1. Pt-Co compound PtCo (R-3m), using the RuCo cell parameters: PBE magnetization M 0.0 Bohr magnetons per atom; vs measured: unstrained PtCo (L1_0, P4/mmm): saturation moment per atom = 0.95 μB (sample only partially ordered, neutron diffraction)
2. Ce-Tl compound Ce3Tl (Pm-3m), biaxial ε∥ = +3%, (001) plane: PBEsol magnetization M 0.6 Bohr magnetons per atom
3. sodium lutetium manganese oxide (NaLuMn2O6) (Pmn21): r2SCAN magnetization M 0.6 Bohr magnetons per atom
4. Fe-Pt compound Fe3Pt (P4/mmm), using the Fe3Co cell parameters: r2SCAN magnetization M 2.2 Bohr magnetons per atom; vs measured: unstrained Fe3Pt (Cu3Au (L1_2) type, ordered, Pm-3m): saturation moment per atom = 2.2 μB (extrapolated to 0 K, magnetization)
5. yttrium chromium oxide (YCrO3) (R-3c): r2SCAN magnetization M 0.0 Bohr magnetons per atom
6. Na3GdBr6 (R3), +1.5% uniaxial strain along [0001], other dimensions held: PBE magnetization M 0.7 Bohr magnetons per atom
7. half-Heusler PdMnSb (F-43m), antiferromagnetic order between adjacent (001) planes: AM05 magnetization M 0.0 Bohr magnetons per atom; vs measured: PdMnSb (C1b, F-43m): saturation moment per atom = 1.32 μB
8. FeVP2S6 (C2): HSE06 magnetization M 0.1 Bohr magnetons per atom
9. Th-Fe compound ThFe2 (Fd-3m), ferromagnetic configuration: LDA magnetization M 0.8 Bohr magnetons per atom
10. strontium calcium iron oxide (SrCaFe2O6) (P4/mmm): PBEsol+U magnetization M 0.8 Bohr magnetons per atom
11. copper chromium sulfide (CuCr2S4) (P2/m): PBE magnetization M 0.7 Bohr magnetons per atom; vs measured: CuCr2S4 (Fd-3m): net moment = 0.714 μB/atom
12. Co2Ni2Ag (R-3m): r2SCAN magnetization M 1.0 Bohr magnetons per atom
13. yttrium manganese oxide (YMn2O4) (R-3m): r2SCAN+rVV10 magnetization M 1.3 Bohr magnetons per atom
14. Ag-Ni compound AgNi (P4/mmm), uniaxially strained by +2.4% along [001], zero transverse strain: PBEsol magnetization M 0.1 Bohr magnetons per atom
15. Mn2AlBi (Pmn21): PBEsol magnetization M 1.4 Bohr magnetons per atom
16. Ti-Nb-Mo-Co compound TiNb2Mo3Co7 (R3m): PBE magnetization M 0.1 Bohr magnetons per atom
17. Cr-Fe-Zn-Al compound CrFeZnAl (P4mm): PBE+rVV10L magnetization M 1.2 Bohr magnetons per atom
18. calcite-type FeBO3, under uniaxial strain of +1.6% in the [0001] direction: PBEsol (remark: not the ground state) magnetization M 0.9 Bohr magnetons per atom
19. Fe-Co compound Fe7Co (Im-3m), biaxial ε∥ = -2%, (001) plane: r2SCAN magnetization M 2.5 Bohr magnetons per atom
20. Mn4Na4PAs3 (Pmm2), ferromagnetic configuration: r2SCAN magnetization M 0.8 Bohr magnetons per atom
21. Pr-Au-Al compound PrAu2Al2 (P4/nmm), biaxial ε∥ = +0.75%, (110) plane: PBEsol (remark: doubtful: the run may have ended in a false, metastable or unconverged electronic or spin state) magnetization M 0.5 Bohr magnetons per atom
22. manganese cobalt nickel germanide (Mn4CoNi3Ge4) (Pm): PBE magnetization M 1.0 Bohr magnetons per atom
23. manganese cobalt telluride (MnCoTe2) (Pmma), biaxial ε∥ = -2%, (001) plane: AM05 magnetization M 0.6 Bohr magnetons per atom
24. strontium chromium nickel oxide (Sr3CrNiO6) (R-3c): r2SCAN magnetization M 0.0 Bohr magnetons per atom